First-principles data

Mg$_4$Rh$_5$Zn (110) [P4/mmm], 8.7 Å film by GGA-PBEsol -> workfunction 4.38 eV
Sc$_3$AlN$_2$ [P6$_3$/mmc], $\mathrm{B_{N}}$, 1 in 16 by HISS -> near-Fermi-level density of states (DOS, window half-width ≈ 0.4 eV) 0.241 states/eV per atom
InGa$_3$N$_4$ [P$\bar{4}$m2], $\mathrm{C_{N}}$ (next to 2 Ga and 2 In), 1 in 16 by r2SCAN+rVV10 -> theoretical largest E$_g$ near the Fermi energy 0.871 eV, theoretical occupied-unoccupied gap 0.000 eV; vs experiment: In0.25Ga0.75N (alloy, wurtzite, P63mc): band gap = 2.71 eV (film, spectroscopic ellipsometry)
Cs$_3$AgF$_4$ (100) [Immm], 8.1 Å film by HSE06 -> surface energy σ 0.19 J/m^2
SrPd$_2$Al (010) [Pmmn], 3.4 Å film by GGA-PBEsol -> surface energy σ 1.36 J/m^2
rhombohedral lanthanum gallium oxide, $\mathrm{Te_{Ga}}$, 1 in 6 by PET-OMat-S (machine-learned potential) -> ΔE$_{sub}$ 4.44 eV
KNaPH (11$\bar{2}$0) [P3m1], 7.4 Å film by TM -> electron affinity χ 2.24 eV
MnAsSe$_4$ [C2/m], two-dimensional crystal, 2 layers by r2SCAN+rVV10 -> near-Fermi-level density of states (DOS, window half-width ≈ 0.2 eV) 0.321 states/eV per atom, spin polarization P close to the Fermi level -2.53 %, maximum atom-resolved spin moment 3.238 μB